EAM (force field) gives TiMo₅ [P4/mmm, #123] (uniaxial [100] strain of +2%, laterally clamped) a strain energy of 7.486 meV per atom and a uniaxial stress (tension positive) of 7.380 GPa.

SCAN gives CoNi2GeSi2 [Pm] a DOS near E_F (about ±0.4 eV) of 0.240 states/eV per atom.

GFN1-xTB (tight binding) gives SiSn [Pmma] (-3% uniaxial strain along [010], other dimensions held) (remark: without LO-TO splitting) an ω_max(Γ) of 484 cm-1.

GGA-PBE predicts that BaYCuCoO₅ [P4mm, #99] (uniaxial [100] strain of +3%, laterally clamped) has a net spin moment of 0.27 Bohr magnetons per atom.

PBE+U gives Sr₈CaEuSi₆ [I4/m, #87] a calculated gap between occupied and unoccupied bands at the sampled k-points (may overestimate the band gap, reported as 0 below 0.1 eV) of 0.00 eV.

GGA-PBE gives SrPb₂TeO₆ [Fm3̄m, #225] a heat of formation of -1.42 eV/atom.

GGA-PBE gives Nb2NiSn2 [Cmce] a largest atomic spin magnetic moment of 0.000 Bohr magnetons.

PET-OMat-S (machine-learned potential) predicts that ScAlB₂N₄ [P3m1, #156] (remark: doubtful: it includes the strain energy of another functional's geometry) has a heat of formation of -0.38 eV/atom.

r2SCAN meta-GGA predicts that MgCoAu [Amm2, #38] (at 2.5 gigapascals) has a calculated band gap of 0.00 eV.

PBE+D3(BJ) gives WS2 [P63/mmc] (-3% biaxial strain in the (0001) plane) a volume per atom of 16.6 Å^3/atom. In the lab, unstrained WS2 (P63/mmc) shows a volume of 17.68 Å³/atom (diffraction).

HSE06@PBE gives GaAl₃N₄ [Cm, #8] (biaxial ε_∥ = -0.5%, (001) plane) a calculated band gap of 4.91 eV. Measurements on GaAl3N4 (alloy, P63mc) find a band gap of 5.2 eV (film, doped, 295 K, photoluminescence).

GGA-PBEsol predicts that K₂TaNbO₆ [Fm3̄m, #225] (remark: doubtful: two programs disagree under PBEsol) has a frequency of the lowest Γ-point optical mode (negative values denote imaginary frequencies) of -116.2 cm-1.

r2SCAN meta-GGA predicts that Ba₂LaSbO₆ [C2/m, #12] has a calculated lowest direct bandgap of 4.667 eV.

rev-vdW-DF2 predicts that Sn2W2Se5Te3 [P3m1] has a heat of formation of -0.11 eV/atom.

LAK predicts that β-Si₃N₄ has a volume per atom of 10.4 Å^3/atom. Experimentally, it has a volume of 10.42 Å³/atom (diffraction).

PET-OMAD-S (machine-learned potential) gives Ta₅WC₆ [Cmmm, #65] a volume per atom of 10.8 Å^3/atom.

GGA-PBE gives Al₄MgZnO₈ [F4̄3m, #216] (biaxial ε_∥ = +2%, (111) plane) an a of 8.255 Å, a ρ of 3.847 g/cc, a mean nearest-neighbour distance of 1.952 Å, a minimum first-shell distance around Al of 1.941 Å, a longest Al bond length in the first coordination shell of 1.969 Å and an out-of-plane strain ε_⊥ for the (111) orientation of -0.988 %.

PET-MAD-S 1.6 (machine-learned potential) gives AlAg [C2/m] (+0.5% biaxial strain in the (100) plane) a strain energy of 0.280 meV per atom and a mean in-plane normal stress in the tension-positive convention of 0.543 GPa.

PET-MAD-S 1.6 (machine-learned potential) predicts that B3 AlP has an empirical-model Hv of 7.212 GPa, a v_L (polycrystal) of 7.821 km/s, an isotropic aggregate V_S of 4.514 km/s and a Debye temperature from elastic constants of 544.9 K. Measurements on it find a Knoop hardness of 500 kgf/mm² (zincblende) and a Debye temperature of 687 K (300 K).

GGA-PBEsol gives AgAlS₂ [P3m1, #156] (uniaxial [11̄00] strain of +2%, laterally clamped) (remark: doubtful) a hole effective mass m_h* harmonically averaged over directions of 0.803 m₀.

PET-OMat-S (machine-learned potential) gives NbSiC₂ [R3m, #160] a C44 of 51.01 GPa, a Poisson's ratio (Hill) of 0.308, a v_L (polycrystal) of 7.777 km/s, an isotropic aggregate V_S of 4.098 km/s and a Debye temperature from elastic constants of 588.1 K.

GGA-PBEsol gives LiGeTaO₅ [C2/c, #15] (under uniaxial strain of +2.4% in the [010] direction) a strain energy of 3.002 meV per atom and a uniaxial stress (tension positive) of 3.454 GPa.

MACE-MPA-0 (machine-learned potential) predicts that SrPbRu₂O₆ [Pmma, #51] (ordered, space group Pmma, 67% unlike pairs) has a volume per atom of 12.7 Å^3/atom.

HSEsol predicts that a sheet of Hf₃SnS₈ has an E_vac − E_CBM of 6.36 eV.